rVV10 gives an iron substitutional on tungsten (next to 3 Se and 3 Te) in W3TaSe6Te2 in P-6m2 (substitution level 1/9) a mean density of states in a window of roughly ±0.4 eV centred on E_F of 0.361 states/eV per atom, a degree of spin polarisation around E_F of 21.10 %, a M_tot per cell of 1.824 μ_B and a largest local magnetic moment (spin contribution) of 1.494 μ_B.

DFT (PBEsol) gives TaWMo2 in Imm2 a mean density of states in a window of roughly ±0.4 eV centred on E_F of 0.465 states/eV per atom.

r2SCAN+SOC gives a tungsten substitutional on molybdenum in AlMoV2 in P42/mmc (25% W substitution) a mean density of states in a window of roughly ±0.4 eV centred on E_F of 1.093 states/eV per atom.

DFT (r2SCAN) predicts that a neutral Al-on-Ge antisite in Co2Al2Ge in P-3m1 (30-atom cell) has a mean density of states in a window of roughly ±0.4 eV centred on E_F of 0.616 states/eV per atom.

r2SCAN+rVV10+SOC gives a phosphorus substitutional on arsenic (next to 3 As, 2 Mo and 1 V) in MoVAs4 in Cm (substitution level 1/24) a mean density of states in a window of roughly ±0.4 eV centred on E_F of 0.424 states/eV per atom.

Experimentally, GaFe3 (Fm-3m) has an ordered moment of 2.5 μB (for Fe). r2SCAN+rVV10 predicts that GaFe3 in Pm-3n has a mean density of states in a window of roughly ±0.4 eV centred on E_F of 0.563 states/eV per atom, a degree of spin polarisation around E_F of -31.79 % and a largest local magnetic moment (spin contribution) of 2.720 μ_B.

rVV10 predicts that Sn2CdS3 in Imm2 has a mean density of states in a window of roughly ±0.4 eV centred on E_F of 0.070 states/eV per atom.

DFT (LDA) gives bcc niobium a mean density of states in a window of roughly ±0.4 eV centred on E_F of 1.453 states/eV per atom.

r2SCAN+SOC gives Sb substituting for Ge (4-fold site) in Ba2Cu4SnGe3 in C222 (1 in 9) a mean density of states in a window of roughly ±0.4 eV centred on E_F of 0.483 states/eV per atom.

hybrid DFT (HSE06) predicts that Y8C3N in R-3m has a mean density of states in a window of roughly ±0.4 eV centred on E_F of 0.487 states/eV per atom, a shear modulus (VRH average) of 43.85 GPa, an aggregate Young's modulus Y (VRH) of 110.0 GPa, an elastic tensor component C11 of 178.9 GPa, an elastic tensor component C12 of 46.55 GPa and an elastic tensor component C13 of 23.28 GPa.

hybrid DFT (HSE06) predicts that Cd substituting for Pd (9-fold site) in BaPd5Ga2 in Immm (1 in 20) has a mean density of states in a window of roughly ±0.4 eV centred on E_F of 0.294 states/eV per atom.

optB86b-vdW predicts that a neutral missing lanthanum atom in Co2LaBP in I4mm (calculated in a cell of 25 atoms) has a mean density of states in a window of roughly ±0.4 eV centred on E_F of 0.613 states/eV per atom.

DFT (PBEsol) gives RuO2 in Pa-3 a mean density of states in a window of roughly ±0.4 eV centred on E_F of 0.543 states/eV per atom.

hybrid DFT (HSE06) predicts that Pt substituting for Ta in TaS2 in R-3m (25% Pt) has a mean density of states in a window of roughly ±0.4 eV centred on E_F of 0.323 states/eV per atom.

hybrid DFT (HSE06) gives a neutral missing molybdenum atom (site 1 of 2) in Mo3Nb2N5 in P-6m2 (calculated in a cell of 40 atoms) a mean density of states in a window of roughly ±0.4 eV centred on E_F of 0.280 states/eV per atom.

hybrid DFT (HSE06) predicts that a neutral missing tin atom in SnAuHf4N2 in P-6m2 (calculated in a cell of 32 atoms) has a mean density of states in a window of roughly ±0.4 eV centred on E_F of 0.312 states/eV per atom.

DFT (r2SCAN) gives a gold substitutional on silicon in Hf3Si2 in P4/mbm (substitution level 1/12) a mean density of states in a window of roughly ±0.4 eV centred on E_F of 0.648 states/eV per atom.

DFT (r2SCAN) predicts that a boron substitutional on nitrogen (site 4 of 8) in CrMo5Ti2N8 in P3m1 (12.5% B substitution) has a mean density of states in a window of roughly ±0.4 eV centred on E_F of 0.386 states/eV per atom, a degree of spin polarisation around E_F of -4.85 %, a M_tot per cell of 0.298 μ_B and a largest local magnetic moment (spin contribution) of 0.291 μ_B.

DFT (LDA) predicts that neutral antimony on the tin site in SnSbTe3 in P-1 (calculated in a cell of 30 atoms) has a mean density of states in a window of roughly ±0.4 eV centred on E_F of 0.416 states/eV per atom.

DFT (r2SCAN) gives Ta5W3 in R32 a mean density of states in a window of roughly ±0.4 eV centred on E_F of 0.905 states/eV per atom and an enthalpy of mixing ΔH_mix with respect to pure Pm-3n tungsten and Pm-3n tantalum of 11.20 meV atom⁻¹.

DFT (PBEsol) predicts that a neutral missing nitrogen atom (site 4 of 4) in NbTi4CN4 in R3m (calculated in a cell of 40 atoms) has a mean density of states in a window of roughly ±0.4 eV centred on E_F of 0.391 states/eV per atom.

OFR2 gives an antimony substitutional on tantalum in CoTa2 in I4/mcm (substitution level 1/16) a mean density of states in a window of roughly ±0.4 eV centred on E_F of 0.935 states/eV per atom.

hybrid DFT (HSE06) predicts that Cu3Co3S8 in R-3m has a mean density of states in a window of roughly ±0.4 eV centred on E_F of 0.297 states/eV per atom.

DFT (PBEsol) predicts that a neutral missing iridium atom in Au4PdIr3La8 in R-3m (calculated in a cell of 32 atoms) has a mean density of states in a window of roughly ±0.4 eV centred on E_F of 0.634 states/eV per atom.

r2SCAN+SOC gives AuLaAs in P63/mmc a mean density of states in a window of roughly ±0.4 eV centred on E_F of 0.599 states/eV per atom.

DFT (r2SCAN) predicts that Si substituting for In (8-fold site) in Ca3Zn8In3 in C2/m (1 in 6) has a mean density of states in a window of roughly ±0.4 eV centred on E_F of 0.356 states/eV per atom.

HSE12s predicts that a neutral native phosphorus interstitial in Ni2ScP2 in P-3m1 (calculated in a cell of 30 atoms) has a mean density of states in a window of roughly ±0.4 eV centred on E_F of 0.445 states/eV per atom.

DFT (r2SCAN) predicts that a neutral missing rhodium atom (12-fold site) in Rh6BaGe4 in P-6m2 (calculated in a cell of 33 atoms) has a mean density of states in a window of roughly ±0.4 eV centred on E_F of 0.388 states/eV per atom.

hybrid DFT (HSE06) predicts that a neutral missing tin atom in SnPdCu2 in Pmn21 (calculated in a cell of 32 atoms) has a mean density of states in a window of roughly ±0.4 eV centred on E_F of 0.284 states/eV per atom.

r2SCAN+SOC predicts that Pd3Pt3Rh in R-3 has a mean density of states in a window of roughly ±0.4 eV centred on E_F of 1.487 states/eV per atom.

r2SCAN+SOC gives a neutral Si vacancy (site 2 of 4) in ZrMoSi4C6 in Pmm2 (48-atom cell) a mean density of states in a window of roughly ±0.4 eV centred on E_F of 0.234 states/eV per atom.

rev-vdW-DF2 predicts that VMoS2Se2 in P-6m2 has a mean density of states in a window of roughly ±0.4 eV centred on E_F of 0.447 states/eV per atom, a degree of spin polarisation around E_F of -17.30 % and a largest local magnetic moment (spin contribution) of 0.636 μ_B.